With r2SCAN+rVV10, we obtain for ZrWS2Te2 (No. 156) (remark: without LO-TO splitting) a highest optical phonon frequency at Γ of 369 1/cm. With r2SCAN+D4, we obtain for spinel ZnGa2O4 an εs of 10.3. In the lab, ZnGa2O4 (Fd-3m) shows a static permittivity of 10.5 (microwave Hakki-Coleman resonator). With r²SCAN, we obtain for LiAlSe2 (No. 164) a computed direct gap Eg,dir of 3.052 eV. As measured, LiAlSe2 (Pna21) has a band gap of 3.6 eV (powder, optical band gap). Calculations on LaAgZnSb2 (No. 156) with r²SCAN (remark: doubtful: the gap is so narrow that the bands may be inverted) yield a me* of 0.29 m_e. Calculations on SnTiSe2Te2 (No. 156) with LDA yield a formation energy per atom of -0.52 eV atom⁻¹. Calculations on ordered Hf0.75Zr0.25Se1.25Te0.75 (No. 156) (at the lattice parameters of Hf3TiSe5Te3) with r2SCAN+rVV10 yield a mean density of states in a window of roughly ±0.4 eV centred on EF of 0.206 states/eV per atom. Calculations on ScCdNi4 (No. 216) with MACE-MPA-0 (machine-learned potential) yield a volume per atom of 13.6 Å^3/atom. Calculations on Fr2MoOI5 (No. 107) (-4.5% axial strain along [110] at fixed cross-section) with r²SCAN (remark: not the ground state) yield a magnetization M of 0.11 Bohr magnetons per atom. Calculations on Mn2ZnGaGe2 (Cmcm) with HSE12s yield a computed bandgap of 0.00 eV. With BEEF-vdW, we obtain for CoSi2Al6 (No. 189) a volume per atom of 15.3 Å^3/atom. With HSE, we obtain for Ti4IrRh (No. 123) a C33 of 278.8 GPa, a C44 of 120.0 GPa, a Voigt-Reuss-Hill Poisson ratio ν_VRH of 0.258, an aggregate compressional wave velocity VP of 6.189 km s⁻¹, a vt (polycrystal) of 3.533 km s⁻¹ and an elastic-constant Debye temperature TD of 473.1 K. Calculations on Pd2AgGa (I4/mmm) with r2SCAN-L yield a formation energy per atom of -0.37 eV atom⁻¹. With LDA, we obtain for NaAgTe (No. 67) a me* of 0.36 m_e. Calculations on SrSc2O4 (No. 40) ((010)-plane biaxial strain: +1%, cell clamped out of plane) with HSE yield a computed direct gap Eg,dir of 4.992 eV. Calculations on BaScAuTe3 (No. 11) with r²SCAN yield a me* of 0.45 m_e. With r²SCAN, we obtain for MgTi2O4 (Fd-3m) (+3% biaxial strain in the (110) plane, other dimensions held) a lowest zone-center optical phonon frequency (negative if imaginary) of 181.0 1/cm.